DFT results

Crystal, Space group, Case, Theory, Remark, Volume [Å³ per atom], experiment
Ag2Cu4Al, Imm2, -, EAM (force field), doubtful: it relaxed to a cell whose proportions differ from the given one's by over 8%, 14.4, -
BaTiSb2, Cmcm, -, r2SCAN, -, 31.9, -
Ba2SiTeSe3, P21/m, -, HSE06, -, 32.4, -
Fe5SbAs3, Imm2, -, r2SCAN, doubtful, 15.7, -
Mn2B, Fddd, (100)-plane biaxial strain: -1.5%, PBEsol, -, 8.3, unstrained Mn2B (I4/mcm): volume 9.29 Å³/atom (diffraction)
SrGeS3, Pm-3m, -, vdW-DF2, -, 25.4, -
MoNi3, P63/mmc, -, GAM, -, 11.9, MoNi3 (Pmmn): volume 11.90 Å³/atom (diffraction)
CO2, Pbcn, P = 1 GPa, HSE06+D3, -, 14.1, "CO2 (Pa-3) at ambient pressure: volume 14.82 Å³/atom (150 K, diffraction)"
Li5NBr2, Immm, +1.5% biaxial strain in the (001) plane, r2SCAN, -, 17.4, -
MnIrCoSn, F-43m, -, optB88-vdW, -, 14.8, -
Ti2AlN, P63/mmc, -0.8% uniaxial strain along [0001], r2SCAN, -, 13.0, -
C4O2Se4, P21/c, -, rVV10, -, 18.8, -
Ba3CaTa4Ir4, I4mm, -, PET-OMat-S (machine-learned potential), -, 27.7, -
PtAg2Au2, Cm, -, HSE06, -, 17.0, -
ZrIrCo4, F-43m, +0.5% axial strain in the [001] direction, r2SCAN, -, 12.9, -
Zn6STe5, P3m1, -, r2SCAN, -, 27.0, -
Ca2Ni6SnC, R-3m, (0001)-plane biaxial strain: +2.4%, SevenNet-0 (machine-learned potential), -, 16.0, -
Ca3CrN3, Cmcm, -, PBEsol, -, 15.0, volume 15.72 Å³/atom (diffraction)
Ir21B6Sn2, Fm-3m, -, PET-MAD-S 1.6 (machine-learned potential), -, 13.1, -
Hf2V3Co, R-3m, at 15 GPa, MACE-MPA-0 (machine-learned potential), -, 14.3, -
Nb5C4N, R-3m, -, PET-OMat-S (machine-learned potential), -, 11.4, -
Pb2ZrO2Se2, I4/mmm, -, SOGGA, -, 19.7, -
Ca2LaInS4, P2/m, (001)-plane biaxial strain: +2.4%, PET-OMat-S (machine-learned potential), -, 26.3, -
Ti2MoRuN4, P-6m2, -, HSE06, -, 9.7, -